{"formula": "PbH2", "sg": "Pnma", "xc": "PBE", "remark": "doubtful: it includes the strain energy of another functional's geometry", "formation energy from the elements [eV/atom]": 0.39}
{"formula": "PbSn4Te5", "sg": "I4/mmm", "case": "uniaxial strain ε = +3% along [100]", "xc": "rSCAN", "remark": "doubtful: the gap is so narrow that the bands may be crossed or inverted", "calculated minimum direct band gap [eV]": 0.262}
{"formula": "Li3Al2Bi2", "sg": "C2/m", "xc": "PBEsol", "average volume per atom [A^3/atom]": 22.9}
{"formula": "ordered AlTe0.25Se0.25S0.5", "sg": "Pm", "xc": "LDA", "shear sound speed (polycrystalline) [km s⁻¹]": 2.055, "Debye temperature from elastic constants [K]": 234.7}
{"formula": "B1 InN", "case": "in the ScN lattice", "xc": "HSE06", "calculated minimum direct band gap [eV]": 2.970, "measured": "unstrained InN (P63mc): band gap = 0.7 eV (300 K, direct)"}
{"formula": "ordered K0.5Li0.5TaO3", "sg": "R3", "case": "biaxial ε∥ = -1.2%, (0001) plane", "xc": "HSE06@PBE", "calculated bandgap [eV]": 4.69}
{"formula": "ordered Mg0.4Zn0.6O", "sg": "Imm2", "case": "biaxial ε∥ = +3.6%, (010) plane", "xc": "MACE-MPA-0 (machine-learned potential)", "strain energy Es [meV/atom]": 20.79, "average in-plane stress (tensile positive) [GPa]": 7.259}
{"formula": "Ca6PBiCl6", "sg": "P4/mmm", "xc": "PBEsol", "frequency of the lowest Γ-point optical mode (negative values denote imaginary frequencies) [cm-1]": 45.36}
{"formula": "MgGa2As2", "sg": "R-3m", "xc": "WC", "remark": "without LO-TO splitting", "highest Γ-point phonon frequency [cm-1]": 274}
{"formula": "CuCrOS", "sg": "Pm", "xc": "PBE", "remark": "doubtful", "hole effective mass (harmonic mean over directions) [mₑ]": 1.790}
{"formula": "LuRhCo", "sg": "Imma", "xc": "PBEsol", "DOS near EF (about ±0.2 eV) [states/eV per atom]": 1.067, "DOS spin polarization near EF [%]": -22.13, "Hill shear modulus [GPa]": 59.60, "polycrystalline Young's modulus (Hill) [GPa]": 157.0, "maximum spin magnetic moment on a single atom [μ_B]": 0.664, "Hill-averaged Poisson ratio": 0.317}
{"formula": "Mg2HfGeO6", "sg": "R3", "xc": "GW (G₀W₀@PBEsol)", "calculated minimum direct band gap [eV]": 5.772}
{"formula": "PbCd4S4Se", "sg": "I-4m2", "xc": "SevenNet-l3i5+D3(BJ) (machine-learned potential)", "remark": "without LO-TO splitting", "highest Γ-point phonon frequency [cm-1]": 265}
{"formula": "Mn2CuAl", "sg": "Pmmm", "xc": "PBEsol", "DOS near EF (about ±0.2 eV) [states/eV per atom]": 0.804, "mean Fermi velocity ⟨vF⟩ [10⁵ m/s]": 3.146, "DOS spin polarization near EF [%]": -35.89, "maximum spin magnetic moment on a single atom [μ_B]": 2.628}
{"formula": "ordered AuGaS0.5Se1.5", "sg": "P3m1", "xc": "LDA", "remark": "doubtful: it includes the strain energy of another functional's geometry", "formation energy from the elements [eV/atom]": -0.05}
{"formula": "GeBiSbTe4", "sg": "I-4m2", "xc": "PBE", "remark": "without LO-TO splitting", "highest Γ-point phonon frequency [cm-1]": 100}
{"formula": "ScIn3O6", "sg": "R3", "xc": "PBE", "calculated minimum direct band gap [eV]": 2.329}
{"formula": "ordered In0.5Al0.5P", "sg": "P-4m2", "case": "biaxial ε∥ = +0.8%, (001) plane", "xc": "HSE06@PBE", "calculated minimum direct band gap [eV]": 2.305, "measured": "In0.5Al0.5P (zincblende random alloy, F-43m): smallest direct gap = 2.6 eV (film, low-temperature optical absorption)"}
{"formula": "ordered Ge0.25Si0.75", "sg": "R3m", "case": "biaxial ε∥ = +3%, (0001) plane", "xc": "PBE", "length of lattice vector a [Å]": 4.037, "lattice parameter c [Å]": 18.98, "mass density [g/cm^3]": 2.916, "nearest-neighbor distance averaged over all atoms [Å]": 2.404, "minimum distance from Si to its nearest neighbors [Å]": 2.370, "distance from silicon to the furthest atom in its first coordination sphere [Å]": 2.461}
{"formula": "w-BN", "sg": "P63mc", "case": "-3% biaxial strain in the (10-10) plane", "xc": "r2SCAN", "remark": "without LO-TO splitting", "highest Γ-point phonon frequency [cm-1]": 1186, "measured": "unstrained BN (hexagonal, P63/mmc): highest zone-centre phonon = 1370 cm⁻¹ (Lorentz oscillator parameters from literature infrared data)"}
{"formula": "K4SnS4", "sg": "P-43m", "xc": "RPBE", "hole effective mass (harmonic mean over directions) [mₑ]": 6.009}
{"formula": "GeSi3O8", "sg": "C2/m", "case": "+1% uniaxial strain along [001]", "xc": "PET-MAD-S 1.6 (machine-learned potential)", "average volume per atom [A^3/atom]": 8.2}
{"formula": "TaTi3Se8", "sg": "P-3m1", "case": "biaxial ε∥ = +3.6%, (0001) plane", "xc": "PBE+D3(BJ)", "lattice strain perpendicular to the (0001) planes [%]": -1.745}
{"formula": "stannite Cu2MnSnS4", "xc": "LDA", "DOS near EF (about ±0.2 eV) [states/eV per atom]": 0.169, "DOS spin polarization near EF [%]": 20.61, "maximum spin magnetic moment on a single atom [μ_B]": 3.903, "measured": "ordered moment = 4.28 μB (single crystal, for Mn, 2 K, single-crystal neutron diffraction)"}